{"formula": "Ga₆N₅P", "sg": "P3m1, no. 156", "case": "+1% (0001) biaxial strain", "xc": "DFT-r2SCAN", "computed band-gap energy [eV]": 0.00}
{"formula": "ordered GaSe₀.₅S₀.₅", "case": "ultrathin sheet", "xc": "PET-MAD-S 1.6 (machine-learned potential)", "formation energy per atom [eV atom⁻¹]": -0.72}
{"formula": "4H diamond (C)", "case": "+1.6% uniaxial deformation along [0001]", "xc": "B3PW91", "computed band-gap energy [eV]": 6.76, "observed": "unstrained C (diamond II, Fd-3m): band gap 5.47 eV"}
{"formula": "PbBi₂Te₄", "case": "ultrathin sheet", "xc": "DFT-PBE", "ionization energy [eV]": 5.45}
{"formula": "AgInSi", "sg": "I4mm, no. 107", "xc": "rev-vdW-DF2", "ρ_calc [g cm⁻³]": 7.109, "mean nearest-neighbor separation [Å]": 2.872, "a-axis lattice constant [Å]": 3.082, "c lattice constant [Å]": 12.33, "⟨d_NN⟩ (Ag site, 4-fold coordination) [Å]": 2.767}
{"formula": "ordered AlP₀.₅As₀.₅", "sg": "P3m1, no. 156", "case": "shear strain of +3.6% between the [11̄00] and [0001] directions", "xc": "mBJ", "computed smallest valence-to-conduction band gap at the same k-point [eV]": 2.619}
{"formula": "Al₂Se₂Te", "sg": "R3m, no. 160", "xc": "optB88-vdW", "lowest ω_opt(Γ) (< 0 if imaginary) [cm⁻¹]": -101.2}
{"formula": "half-Heusler TaFeSb", "sg": "F-43m", "case": "-1% biaxial strain in the (001) plane", "xc": "WC", "average volume per atom [Å³/atom]": 16.9}
{"formula": "ordered Ba₀.₅Sr₀.₅TiO₃", "sg": "P4/mmm, no. 123", "xc": "WC", "remark": "doubtful: it includes the strain energy of another functional's geometry", "formation energy per atom [eV atom⁻¹]": -3.37}
{"formula": "ordered Zr₀.₅Ti₀.₅O₂", "sg": "Cmmm, no. 65", "case": "+3% uniaxial deformation along [001]", "xc": "GW (G0W0 from LDA)", "computed band-gap energy [eV]": 3.66, "observed": "unstrained Zr0.5Ti0.5O2 (alloy, Pbcn): band gap 3.65 eV (diffuse reflectance at room temperature)"}
{"formula": "Y₃TiO₆", "sg": "P6̄2m, no. 189", "case": "+0.75% (0001) biaxial strain", "xc": "DFT-r2SCAN", "magnetization M [μ_B/atom]": 0.08}
{"formula": "Sr₂GeVO₆", "sg": "P3̄m1, no. 164", "xc": "r2SCAN+rVV10", "remark": "doubtful", "electron band mass [m_0]": 4.89}